DFT results

SnSrOSe₂ (P2₁2₁2₁, orthorhombic); DFT-PBEsol; volume: 25.9 Å³ per atom
Ti2PdRh5 (I4/mmm); LAK; density of states within about 0.2 eV of the Fermi level: 0.737 states/eV per atom
Cd3Mg3SSe5 (P3m1); WC (remark: doubtful: it includes the strain energy of another functional's geometry); formation energy: -0.91 eV per atom
Rn (Im3̄m, cubic); r2SCAN+rVV10; energy relative to the fcc structure: 11.20 meV/atom
Si (R3̄m, rhombohedral); SOGGA; volume: 13.7 Å³ per atom [measured: Si (Fd-3m): volume = 20.02 Å³/atom (298 K, diffraction)]
Sc2GeTe (P3m1); LAK (remark: doubtful: it includes the strain energy of another functional's geometry); formation energy: -0.87 eV per atom
vacancy-ordered double perovskite Cs₂TeBr₆ (Fm3̄m, cubic), uniaxially strained by +1.5% along [001]; hybrid DFT (HSE06); calculated band gap: 2.81 eV [measured: unstrained Cs2TeBr6 (Fm-3m): optical gap = 2.68 eV (powder, UV-visible absorption)]
Pb₃AlPd₂ (Fmm2, orthorhombic); DFT (r2SCAN); formation energy: -0.21 eV per atom
PdPtFe₆ (Cm, monoclinic); DFT (r2SCAN); formation energy: -0.08 eV per atom
AlVTi (I4mm, tetragonal); MACE-MPA-0 (machine-learned potential); bulk modulus: 108 GPa
Ca6W2N6O (R-3); hybrid DFT (HSE06); calculated smallest direct gap: 2.499 eV; median energy of the optical transitions: 6.335 eV
Li4CrFe3O8 (P2/m), -2.4% biaxial strain in the (001) plane; DFT-PBEsol; calculated band gap: 0.00 eV
Ga₂Rh₄VMg (P4/mmm, tetragonal); MACE-MPA-0 (machine-learned potential); elastic constant C44: 91.95 GPa; Poisson's ratio (Hill average): 0.336; longitudinal speed of sound in a polycrystal: 5.225 km/s; transverse speed of sound in a polycrystal: 2.597 km/s; elastic Debye temperature: 358.8 K
Ga₂Rh₂U (Fmmm, orthorhombic); hybrid DFT (HSE06); volume: 17.9 Å³ per atom
Ga₃CoTi₄ (Pmm2, orthorhombic); PET-OMat-S (machine-learned potential); bulk modulus: 123 GPa
TiCuBaH₆ (F4̄3m, cubic); PET-OMat-S (machine-learned potential) (remark: without LO-TO splitting); highest zone-center phonon frequency: 1277 cm⁻¹